Calculated properties

PET-OMat-S (machine-learned potential) run on TiSiC2 [No. 156] finished: formation energy = -0.12 eV/atom
DFT (PBEsol) run on InGa2Sb3 [No. 119] finished: lowest optical phonon at the zone centre (negative if imaginary) = 41.11 cm⁻¹
PBEsol+D3(BJ) run on Cs2HF [No. 166], (11-20) surface, 4.4 Å thick finished: calculated smallest direct gap = 2.498 eV
DFT (PBEsol) run on CoO, (001)-oriented film, about 12 Å thick, with magnesium in place of the outermost cobalt finished: density of states within about 0.2 eV of the Fermi level = 1.000 states/eV per atom, spin polarisation near the Fermi level = -92.58 %, largest spin moment on one atom = 2.509 μB
r2SCAN meta-GGA run on ordered In0.25Ga0.5Al0.25Sb [No. 1], neutral Al antisite on the Ga site (Al_Ga) (site 1 of 2), 32 atoms/cell finished: mean outward shift of the defect site's first shell of neighbours = 0.011 Å, largest shift of a host atom = 0.015 Å
LAK run on ordered AlAs0.5P0.25Sb0.25 [No. 6], neutral Al antisite on the As site (Al_As) (site 1 of 2), 32-site supercell, all Δμ = 0 relative to the elemental phases (remark: doubtful: it includes the strain energy of another functional's geometry) finished: formation energy = 3.77 eV
DFT (PBE) run on WSSe, neutral Se antisite on the S site (Se_S) in a sheet, 36 atoms/cell (remark: doubtful) finished: ionization potential = 5.68 eV
DFT (PBEsol) run on L12 MnPt3 [Pm-3m], (111) surface, 6.8 Å film finished: calculated band gap = 0.00 eV
optB88-vdW run on rock-salt TlBr [Fm-3m], (001) surface, 13.5 Å film finished: surface energy = 0.19 J/m2
MACE-MPA-0 (machine-learned potential) run on Sc2InN3 [No. 71], (001) surface, 9.6 Å thick finished: surface energy = 2.54 J/m2
MACE-MPA-0 (machine-learned potential) run on ordered GeS0.5Se0.5 [No. 8], neutral Ge vacancy defect (Vac_Ge) (site 2 of 2), 36-site supercell, all Δμ = 0 relative to the elemental phases finished: formation energy = -0.20 eV
r2SCAN+rVV10 run on rhombohedral CrCl3, two-dimensional structure, number of layers: 2 finished: ionization potential = 7.37 eV
PET-OMAD-S (machine-learned potential) run on hexagonal K3Sb finished: volume = 41.7 Å³/atom [expt.: volume 42.02 Å³/atom (diffraction)]
MACE-MPA-0 (machine-learned potential) run on InGa2Al4PAs6 [Cm] finished: bulk modulus = 74 GPa
r2SCAN meta-GGA run on PbSiGe2 [No. 156], (11-20) surface, 4.2 Å thick finished: ionization potential = 5.01 eV
SevenNet-l3i5 (machine-learned potential) run on zinc-blende CdO finished: bulk modulus = 100 GPa [expt.: CdO (Fm-3m): bulk modulus 150 GPa (powder, high-pressure X-ray diffraction)]
rigid-ion Morse (force field) run on ordered Ba0.25Ca0.75TiO3 [No. 229] finished: bulk modulus = 173 GPa
DFT (PBE) run on w-BN, (11-20) surface, 7.6 Å thick finished: electron affinity = 2.64 eV [expt.: BN (cubic, F-43m): electron affinity -0.3 eV]
MACE-MPA-0 (machine-learned potential) run on ordered Hf0.25Zr0.25Ti0.5O2 [No. 21] finished: formation energy = -3.39 eV/atom
revPBE run on sudburyite (PdSb) [P63/mmc], (11-20) surface, 6.1 Å film (remark: doubtful) finished: density of states within about 0.2 eV of the Fermi level = 0.658 states/eV per atom
DFT (PBE) run on α-Ga2O3 [R-3c], (0001) surface, 4.5 Å film finished: surface energy = 0.96 J/m2
PBE+D3(BJ) run on B1 BaSe, neutral Se self-interstitial (Se_i), 32-site supercell, μ_Ba at the Ba-rich limit (remark: doubtful: it includes the strain energy of another functional's geometry) finished: formation energy = 5.94 eV
DFT (PBEsol) run on PbSnTe2, (110)-oriented film, thickness ≈ 10 Å, indexed as {100} in the underlying cubic cell, Ge substituted for the outermost Sn finished: electron affinity = 4.19 eV
r2SCAN meta-GGA run on MoAl5 [No. 182], (10-10) surface, 8.5 Å thick finished: mean distance to the nearest neighbour = 2.659 Å, distance between the film's outermost nuclei = 7.029 Å, shortest distance between two atoms = 2.596 Å
optB88-vdW run on Ti3NbN4 [No. 139], (100) surface, 10.7 Å thick finished: work function = 3.34 eV
PET-OMat-S (machine-learned potential) run on ordered Cs0.5Rb0.5Cl0.5I0.5 [No. 99], neutral Rb vacancy defect (Vac_Rb), 32-site supercell, all Δμ = 0 relative to the elemental phases finished: formation energy = 2.56 eV
HSE06+D3(BJ)-ATM run on AlN, neutral N vacancy defect (Vac_N), 36-atom simulation cell, +1% equibiaxial strain parallel to (0001) finished: calculated widest gap near the Fermi level = 3.723 eV, calculated gap between filled and empty levels = 0.000 eV [expt.: undoped AlN (2H, P63mc): band gap 6.2 eV (direct)]
PBE+D4 run on SrCu2N2 [P2/m], (110) surface, 12.5 Å film finished: calculated band gap = 0.00 eV
DFT (PBEsol) run on In2GaTe2Se [No. 156], (11-20) surface, 6.3 Å thick finished: surface energy = 0.38 J/m2
r2SCAN+D3(BJ) run on In4Te2SeS [Cm], sheet, 1 layer finished: electron effective mass = 0.22 m_e
DFT (PBE) run on FeNiB2 [No. 31], (100) surface, 4.6 Å thick (remark: doubtful) finished: surface energy = 2.95 J/m2
MEAM (force field) run on Cr3Fe2 [No. 12], (100) surface, 5.7 Å thick finished: surface energy = 2.32 J/m2